We ran DD-r2SCANH with spin-orbit coupling on orthorhombic Ba2ZnO3 (Cmcm, orthorhombic) and found that its computed VBM–CBM gap is 4.2 eV.
We ran r2SCAN+U on rhombohedral NaLi2FeF6 (R3, rhombohedral) and found that its barrier height ΔE for switching the polarization from +P to −P is 20.2 meV/atom.
We ran r2SCAN, averaged at 300 K on HP3-silicon disulfide and found that its average hole effective mass is 1.39 m0.
We ran r2SCAN meta-GGA on hexagonal niobium monosulfide (P-6m2, hexagonal) and found that its V/N is 16 Å³/atom. Experiment gives NbS (P63/mmc) a volume of 15.42 Å³/atom (diffraction).
When K2NiF4-type strontium orthostannate (I4/mmm, tetragonal) is calculated with a calculation of effective masses (r2SCAN on HSE06's structure, without spin-orbit coupling), the average hole effective mass is 1.63 m0, the electron DOS mass is 0.37 m0, the effective electron mass mn* in the direction of lowest mass is 0.36 m0, the m*e along the heaviest axis is 0.42 m0, the CB to CB+1 separation ΔE at the CBM k-point is 1.85 eV and the hole density-of-states effective mass is 3.26 m0.
We ran r2SCAN+rVV10 on hexagonal RbCl5 (P6_3/mmc, hexagonal) (remark: without LO-TO splitting) and found that its highest Γ-point phonon frequency is 474 cm-1.
When hexagonal NaBeAs (P6_3/mmc, hexagonal) is calculated with HSE06, of the electrons alone, at long wavelengths, the linear birefringence is 0.403 and the optical index n is 2.654.
We ran r2SCAN+rVV10 on cubic tin disulfide (Fd-3m, cubic) (remark: without LO-TO splitting) and found that its highest Γ-point phonon frequency is 325 cm-1. When SnS2 (P-3m1) is measured, the highest zone-centre phonon is 339 cm⁻¹ (single crystal, room-temperature far-infrared reflectivity).
When tetragonal Au2BeGaPb (P4/nmm, tetragonal) is calculated with linear response in PBEsol, the dimensionless e-ph coupling constant is 1.40.
We ran r2SCAN meta-GGA on monoclinic Pb2CuIn3S7 (Cm, monoclinic) and found that its total (electronic + ionic) dielectric constant is 38.
We ran r2SCAN meta-GGA on Ba2MgReO6 (Fm-3m) and found that its smallest principal value of ħω_p is 1.44 eV, its flat-surface solar absorptance is 81 %, its −ε′/ε″ (633 nm) is 0.00, its reflectance R at λ = 633 nm is 13 %, its T_vis (daylight, 10 nm thick film) is 95 % and its polarised reflectance contrast ΔR at 633 nm is 0 points.
We ran r2SCAN meta-GGA on tetragonal K2PtI4 (P4/mmm, tetragonal) and found that its density is 4.35 g/cm³, its E_hull (compound itself excluded from the hull) is 25 meV/atom and its cohesion energy is 2.82 eV/atom.
When cubic BaRhH3 (Pm-3m, cubic) is calculated with GGA-PBEsol, the heat of formation is -0.5 eV/atom.
We ran r2SCAN meta-GGA on Au2SbP2 (C2/m) and found that its heat of formation is -0.1 eV/atom.
We ran GW (G0W0@r2SCAN) on orthorhombic Bi4O7 (Pnma, orthorhombic) (start: r²SCAN) and found that its computed VBM–CBM gap is 1.8 eV. Experiment gives Bi4O7 (P-1) a band gap of 1.89 eV (optical gap quoted from earlier work).
When orthorhombic MgZnGa (Pnma, orthorhombic) is calculated with r2SCAN meta-GGA, the heat of formation is -0.1 eV/atom.